Computed values

crystal & symmetry & system & method & result & measured \\
\hline
hexagonal GdCuSb & P6$_{3}$/mmc & - & DFT (PBE) & largest spin moment on one atom 6.867 μB & - \\
tetragonal InGa$_{2}$ScN$_{4}$ & P$\bar{4}$2m & - & GFN1-xTB (tight binding) & volume 12 Å³/atom & - \\
MgZn3O4 & P3m1 & - & PET-OMat-S (machine-learned potential) & lowest optical phonon at the zone centre (negative if imaginary) 75.03 cm⁻¹ & - \\
Ruddlesden-Popper Ba$_{2}$ZrO$_{4}$ & I4/mmm & - & DFT (PBE) & lattice constant a 4.225 Å; lattice constant c 13.57 Å; density 5.895 g/cm³; mean distance to the nearest neighbour 2.273 Å; shortest distance from Zr to its first shell of neighbours 2.112 Å; longest distance from Zr to its first shell of neighbours 2.129 Å & a = 4.205, c = 13.587 Å (diffraction) \\
tetragonal Cu$_{3}$In$_{4}$ & I4/mmm & - & PET-OMat-S (machine-learned potential) & lowest optical phonon at the zone centre (negative if imaginary) -25.22 cm⁻¹ & - \\
monoclinic TaNO & C2/m & - & DFT (PBEsol) & mean electron mass 1.12 m_e & - \\
hexagonal ZrCo$_{6}$Ge$_{6}$ & P6/mmm & +2.25% shear, axes [0001] and [1$\bar{1}$00] & DFT (PBEsol) & calculated band gap 0.0 eV & - \\
tetragonal zirconia & - & - & r2SCAN0 & calculated smallest direct gap 6.986 eV & ZrO2 (tetragonal, P42/nmc): smallest direct gap 5.87 eV (film, nanostructure, 5 nm layers in Al2O3 nanolaminate, Al2O3 absorption subtracted, optical transmission and reflection) \\